{"compound": "WNb", "space_group": "Pm-3m", "system": "at 16 GPa", "method": "GGA-PBEsol", "volume per atom [Å³/atom]": 15.6}
{"compound": "cadmoselite (CdSe)", "system": "-1.5% uniaxial strain along [11-20]", "observed": "unstrained CdSe (P63mc): volume 28.05 Å³/atom (diffraction)", "method": "LDA", "volume per atom [Å³/atom]": 27.2}
{"compound": "CsTlF3", "space_group": "Fm-3m", "system": "-1% biaxial strain in the (001) plane", "method": "PET-MAD-S 1.6 (machine-learned potential)", "volume per atom [Å³/atom]": 21.5}
{"compound": "In6WO12", "space_group": "R-3", "observed": "volume 12.19 Å³/atom (diffraction)", "method": "MACE-MPA-0 (machine-learned potential)", "volume per atom [Å³/atom]": 12.9}
{"compound": "Ba2PbHfO6", "space_group": "Fm-3m", "method": "GGA-PBEsol", "volume per atom [Å³/atom]": 14.9}
{"compound": "YGa2N3", "space_group": "P21/m", "method": "r2SCAN+SOC", "volume per atom [Å³/atom]": 13.0}
{"compound": "Ga2Te5", "space_group": "I4/m", "method": "GGA-PBEsol", "volume per atom [Å³/atom]": 30.1}
{"compound": "hexagonal close-packed Ir", "observed": "Ir (Fm-3m): volume 14.15 Å³/atom (diffraction)", "method": "GGA-PBEsol", "volume per atom [Å³/atom]": 14.1}